DFT results

Calculations on MgZnO2 [No. 160] with HSE yield a calculated smallest direct gap of 3.079 eV. In experiments on MgZnO2 (alloy, P63mc), the band gap is 4.5 eV (film).
With DFT-LDA, we obtain for the (10-10) surface of Mg5Au [R32] (4.6 Å film) (remark: doubtful: it includes the strain energy of another functional's geometry) a surface formation energy of 1.03 J m-2.
With BLYP, we obtain for a Cl atom occupying an O lattice site in magnesium oxide (MgO) [No. 166] (-2.4% biaxial strain in the (111) plane, 1/16 doping) a calculated largest energy gap near the Fermi level of 4.569 eV and a calculated E_LUMO − E_HOMO of 0.000 eV. When undoped MgO (Fm-3m) is measured, the band gap is 7.77 eV.
Calculations on the (111) surface of vacancy-ordered double perovskite Cs2TeCl6 [Fm-3m] (12.1 Å film) with GGA-PBEsol yield a surface formation energy of 0.06 J m-2.
With GGA-PBEsol, we obtain for a (010) slab of LiNb2O5 [No. 59] (6.1 Å thick film) a calculated energy gap of 0.00 eV.
With GGA-PBEsol, we obtain for a (001) slab of cobalt (Co) [No. 227] (5.9 Å thick film) a magnetic moment per atom of 1.74 μB per atom.
Calculations on a neutral vacancy on the Ge sublattice in GeSnSSe [No. 160] (relative to the pure elements, supercell of 28 atoms) with MACE-MPA-0 (machine-learned potential) yield a ΔEf of 0.19 eV.
Calculations on a (001) slab of body-centered tetragonal tin [No. 139] (10.5 Å thick film) with PBE+SOC (remark: doubtful) yield an average DOS within approximately ±0.2 eV of the Fermi level of 0.590 states/eV per atom.
With DFT-LDA, we obtain for a neutral B-on-Ru antisite (site 2 of 2) in OsRu3B8 [Amm2] (36-atom cell, from the pure elements) a ΔEf of 4.28 eV.
With LDA+U, we obtain for W2CrMoO12 [No. 38] (remark: doubtful: the gap is so narrow that the bands may be inverted) an electron effective mass of 3.65 m_e.
With MACE-MPA-0 (machine-learned potential), we obtain for Hf4Ni4AlSn [No. 83] a Hill shear modulus of 56.71 GPa, an E_VRH of 150.1 GPa and a maximum zone-centre vibrational frequency of the computational cell of 247.5 cm⁻¹.
Calculations on a neutral vacancy on the Nb sublattice (site 1 of 2) in TaNbP2 [No. 8] (24-atom simulation cell) with GGA-PBE yield a mean outward displacement of first-shell atoms from the defect site of -0.030 angstrom and a maximum change in position of a host atom of 0.076 angstrom.
With PBE+D3(BJ), we obtain for a Ta atom occupying a Sn lattice site (site 3 of 3) in TiSn3S7Se [No. 156] (sublattice concentration 1/9) a lattice parameter a of 3.616 angstrom, a lattice parameter c of 23.21 angstrom, an average distance from the dopant site to its 6 nearest neighbors of 2.468 angstrom and a ΔV_atom/V_atom of -0.557 %.
With GGA-PBE, we obtain for β-Ge3N4 [P63/m] an elastic stiffness coefficient c44 of 65.67 GPa.
Calculations on the (001) surface of LaRhO3 [Pnma] (10.9 Å film) with PET-MAD-S 1.6 (machine-learned potential) yield a surface formation energy of 1.49 J m-2.
Calculations on a film, in (10-10) orientation, of Pt2Al3 (ca. 11 Å thick, outermost aluminum exchanged for titanium) with GGA-PBE yield a work function φ of 4.07 eV.
With GGA-PBE, we obtain for a B atom occupying a Si lattice site (site 3 of 4) in silica (SiO2) [No. 1] (sublattice concentration 1/8) an energy of substitution of 3.98 eV.
With HSE06@PBE, we obtain for a film, in (110) orientation, of indium phosphide (InP) (ca. 12 Å thick, outermost phosphorus exchanged for arsenic) a calculated smallest direct gap of 1.677 eV.
Calculations on a (100) slab of WTiO4 [No. 65] (13.4 Å thick film) with GGA-PBE yield a work function φ of 4.79 eV.
Calculations on a neutral Sn antisite on the In site in Ag5InSnSb [No. 25] (relative to the pure elements, supercell of 32 atoms) with PET-MAD-S 1.6 (machine-learned potential) yield a ΔEf of 0.32 eV.
With r2SCAN+D3(BJ), we obtain for a neutral Sn-on-Ge antisite in GeSnO4 [Pmn21] (24-atom cell, from the pure elements) (remark: doubtful: it includes the strain energy of another functional's geometry) a ΔEf of -0.41 eV.
Calculations on InScO3 [No. 161] with GGA-PBE yield a lattice parameter a of 5.459 angstrom, a lattice parameter c of 14.62 angstrom, a theoretical density of 5.488 g/cm³, an avg. NN distance rNN of 2.091 angstrom and a closest atom–atom distance of 2.076 angstrom.
Calculations on lonsdaleite germanium with r²SCAN yield an average volume per atom of 22.8 Å³/atom. In the lab, Ge (Fd-3m) shows a volume of 22.63 Å³/atom (diffraction).
Calculations on body-centered cubic tungsten with GGA-PBE yield a K0 of 305 GPa. As measured, W (Im-3m) has a bulk modulus of 312 GPa.
Calculations on a Mn atom occupying a Ni lattice site in L12 NiPt3 (sublattice concentration 1/8) with r²SCAN yield an average DOS within approximately ±0.4 eV of the Fermi level of 1.112 states/eV per atom, a spin polarisation of the electronic states near the Fermi level of -35.35 % and a maximum local spin moment of 3.975 μ_B.
With HSE06@PBE, we obtain for a (11-20) slab of MgCdSe2 [No. 156] (8.6 Å thick film) an EA of 3.83 eV.
Calculations on the (100) surface of WGeSi [P4/nmm] (8.1 Å film) with GGA-PBEsol yield a calculated energy gap of 0.00 eV.
Calculations on a (110) slab of CsCl-type MnRh (6.3 Å thick film) with GGA-PBEsol yield a surface formation energy of 2.25 J m-2.
Calculations on a film, in (001) orientation, of vanadium disilicide (VSi2) (ca. 10 Å thick, outermost vanadium exchanged for hafnium) with DFT-LDA yield an avg. NN distance rNN of 2.472 angstrom, a vertical distance between the top and bottom atoms of 8.878 angstrom and a dNN between a substituted site and the rest of the film of 2.600 angstrom.
Calculations on a (110) slab of zincblende cadmium selenide (8.8 Å thick film) with LAK yield an EA of 4.21 eV. Experimentally, CdSe (P63mc) has an electron affinity of 4.87 eV (photoemission ionisation energy minus band gap).
Calculations on a (110) slab of chalcopyrite copper aluminum ditelluride (4.2 Å thick film) with GLLB-SC yield a calculated smallest direct gap of 3.374 eV. In the lab, bulk CuAlTe2 (I-42d) shows a band gap of 2.06 eV.
With r²SCAN, we obtain for barium sulfide (BaS) [No. 194] an E_form of -2.33 eV atom⁻¹. Experimentally, BaS (Fm-3m) has a formation enthalpy of -2.384 eV/atom (298 K, tabulated standard enthalpy).